Calculations on orthorhombic niobium nickel phosphide (NbNiP) (Pnma, #62) with r2SCAN meta-GGA yield a C11 of 369 GPa, a C12 of 176 GPa, a C13 of 158 GPa, a C22 of 359 GPa, a C23 of 189 GPa and a C33 of 335 GPa. With r2SCAN meta-GGA, we obtain for hexagonal Y-Ni-Al compound Y3NiAl5 (P-62m, #189) a plasma frequency of 3.04 eV, a √⟨v_F²⟩ of 4.84 ×10⁵ m/s, a product of electrical resistivity ρ and carrier mean free path λ of 26.9 ×10⁻¹⁶ Ω m², an ωp,min of 2.70 eV, a largest intraband plasma frequency of 3.20 eV and a resistivity scaling figure of merit ρλ for the best axis of 25.8 ×10⁻¹⁶ Ω m². With r2SCAN shifted to the HSE06 gap, we obtain for hexagonal lithium peroxide (P6_3/mmc, #194) a long-wavelength index of refraction of 1.66, an electronic contribution to the dielectric constant of 2.77, a n at 589 nm of 1.68, a long-wavelength birefringence of 0.371, a refractive-index anisotropy at 589 nm of 0.390 and an Abbe number Vd of 44. With r2SCAN meta-GGA, we obtain for YMgRh4Al2 (P4/mmm) (remark: metallic, and in good metals electrons carry most of the heat) a B/G ratio of 2.16, a speed of sound (longitudinal) of 5.72 km/s, a shear wave velocity of 3.06 km/s, a vm of 3.42 km/s, a Debye temperature of 411 K and a minimum lattice thermal conductivity of 1.1 W/m-K. Calculations on cubic Y-Fe-Al compound Y12Fe6Al (Im-3, #204) with r2SCAN meta-GGA yield a magnetic polarization J of 0.22 T and a spin polarization ratio at the Fermi level of -12 %. With r2SCAN+rVV10, we obtain for triclinic C14H13N5O5S (P-1, #2) an average atomic basin volume of carbon from Bader analysis of 8.5 Å3, an average atomic basin volume of hydrogen from Bader analysis of 5.5 Å3, an average atomic basin volume of oxygen from Bader analysis of 17.8 Å3, an average atomic basin volume of nitrogen from Bader analysis of 13.4 Å3 and an average atomic basin volume of sulfur from Bader analysis of 5.7 Å3. With r2SCAN meta-GGA, we obtain for hexagonal Y3Mg3PtCuZn (P-6, #174) an Y 4d PDOS at EF (states/eV/Y atom) of 1.34, a Pt 5d PDOS at EF (states/eV/Pt atom) of 0.13, a Cu 3d PDOS at EF (states/eV/Cu atom) of 0.075 and a Zn 3d PDOS at EF (states/eV/Zn atom) of 0.013. Calculations on monoclinic La3AsS5Br2 (Cc, #9) with r2SCAN+rVV10 yield a minimum arsenic–sulfur bond distance d_min of 2.26 Å, a minimum lanthanum–sulfur bond distance d_min of 2.82 Å and a minimum lanthanum–bromine bond distance d_min of 3.04 Å. With r2SCAN+rVV10, we obtain for tetragonal Ca-In-Bi compound Ca2InBi4 (I4/mmm, #139) a CIE L* of 86, a CIELAB a* of 1, a colour coordinate b* of 3 and a C* (CIELAB color) of 3. Calculations on ScZr2AlC (P4/mmm) with r2SCAN meta-GGA yield a G of 96.3 GPa, a Young's modulus E of 232 GPa, a Poisson ratio of 0.20, a density of 4.84 g/cm^3, a bulk modulus of elasticity of 130 GPa and a universal anisotropic index of 0.16. Calculations on monoclinic manganese gallium chloride (MnGa2Cl8) (C2/m, #12) with r2SCAN+U+rVV10 yield an electron effective mass at 8° from the normal to the bc plane of 0.53 mₑ, an electron m* at 8° relative to the c axis of 0.77 mₑ and a me*[010] of 0.82 mₑ. Calculations on monoclinic tin(II) hydroxychloride (Sn(OH)Cl) (C2/m, #12) with r2SCAN+rVV10 yield a minimum oxygen–hydrogen bond distance d_min of 0.97 Å, a minimum tin–oxygen bond distance d_min of 2.20 Å and a minimum hydrogen–chlorine bond distance d_min of 2.63 Å. With r2SCAN+U, we obtain for monoclinic rubidium iron iridium oxide (RbFeIrO6) (C2, #5) an average atomic basin volume of rubidium from Bader analysis of 27.1 Å3, an average atomic basin volume of iron from Bader analysis of 7.1 Å3, an average atomic basin volume of iridium from Bader analysis of 10.5 Å3 and an average atomic basin volume of oxygen from Bader analysis of 15.3 Å3. Calculations on orthorhombic Fe-Pt-Zn compound Fe3Pt4Zn (Pmmm, #47) with r2SCAN meta-GGA yield a resistivity–mean free path product along the worst axis of 27.0 ×10⁻¹⁶ Ω m². Calculations on tetragonal La2Pt4SbAs3 (P-4m2, #115) with r2SCAN meta-GGA yield a density of electronic states at εF of 0.29 per eV per atom. Calculations on hexagonal Hf4C2TeS (P-6m2, #187) with r2SCAN meta-GGA yield a volume-normalised absorption cross-section of a small spherical particle in water over 400–700 nm of 20 μm²/μm³ and a volume-normalised absorption cross-section of a small spherical particle in water over 700–1350 nm of 5.2 μm²/μm³. With r2SCAN meta-GGA, we obtain for orthorhombic La-Cu-Al compound LaCu2Al5 (Immm, #71) a K0 of 95 GPa. With r2SCAN meta-GGA, we obtain for V3WMo3 (P21/m) a CIE L* of 81, a CIELAB a* of 0.00, a colour coordinate b* of 2 and a C* (CIELAB color) of 2. With r2SCAN+rVV10, we obtain for triclinic C10H16N2S4 (P-1, #2) an occupation n_2p per C atom of 2.8, an occupied C 2p band center relative to the valence band maximum of -5.39 eV, an occupation n_1s per H atom of 0.7, an occupied H 1s band center relative to the valence band maximum of -5.74 eV, an occupation n_2p per N atom of 3.2 and an occupied N 2p band center relative to the valence band maximum of -5.73 eV. Calculations on monoclinic Pd-Au-Bi compound Pd3AuBi (P2_1/m, #11) with r2SCAN meta-GGA yield a density of electronic states at εF of 0.43 per eV per atom. Calculations on rhombohedral Y4C2Te (R-3m, #166) with r2SCAN+rVV10 yield an ε2 at 3 eV excluding the intraband (Drude) term of 7.1 and an ε2 at 5 eV excluding the intraband (Drude) term of 7.1. With r2SCAN meta-GGA, we obtain for monoclinic lithium bismuth zinc oxide (Li3BiZn2O6) (C2/m, #12) a mh* (∥ b) of 2.4 mₑ, an effective mass of holes in a direction inclined at 15° to [101] of 2.9 mₑ and an effective mass of holes in a direction inclined at 14° to [10−1] of 4.8 mₑ. Calculations on TlAg3ZrTe4 (P-43m) with r2SCAN+rVV10 yield an electron effective mass of 0.89 mₑ. With r2SCAN+rVV10, we obtain for C15H16N4O2 (Cc) an effective mass of holes in a direction inclined at 17° to [10−1] of 16 mₑ, an effective mass of holes in a direction inclined at 13° to [101] of 26 mₑ and a mh* (∥ b) of 43 mₑ. With r2SCAN+rVV10, we obtain for RbCdIrCl6 (P312) a m* of holes parallel to the (001) plane of 5.8 mₑ and a hole mass parallel to the c-axis of 11 mₑ. With r2SCAN meta-GGA, we obtain for tetragonal ordered HfTa0.5Nb2.5 (I4/mmm, #139) a ΔHf of 0.06 eV/atom. With r2SCAN+rVV10, we obtain for monoclinic thallium yttrium neptunium telluride (Tl3Y2NpTe6) (C2/m, #12) a net magnetization of 0.00 μB per atom. With r2SCAN meta-GGA, we obtain for ZnMnSnSe4 (Imma) a density of electronic states at εF of 0.14 per eV per atom. Calculations on monoclinic NH4NaNi3(P2O7)2·2H2O (C2/c, #15) with r2SCAN+U yield a volume per atom of 10.0 Å³/atom. Experimentally, it has a volume of 9.92 Å³/atom (diffraction). Calculations on CaAgF6 (C2/m) with r2SCAN meta-GGA yield a net magnetization of 0.00 μB per atom. With r2SCAN+rVV10, we obtain for rhombohedral cesium sodium plutonium iodide (CsNa2PuI6) (R3, #146) an energy above the convex hull of 45 meV atom⁻¹, a cohesive energy per atom of 3.03 eV/atom, a density of 4.57 g/cm^3 and a heat of formation with spin-orbit effects included of -1.460 eV/atom. Calculations on monoclinic Cs-Na-Mg-Pb compound Cs3NaMg2Pb2 (Pm, #6) with r2SCAN meta-GGA yield a minimum magnesium–lead bond distance d_min of 2.83 Å, a minimum sodium–lead bond distance d_min of 3.39 Å and a minimum cesium–lead bond distance d_min of 3.88 Å.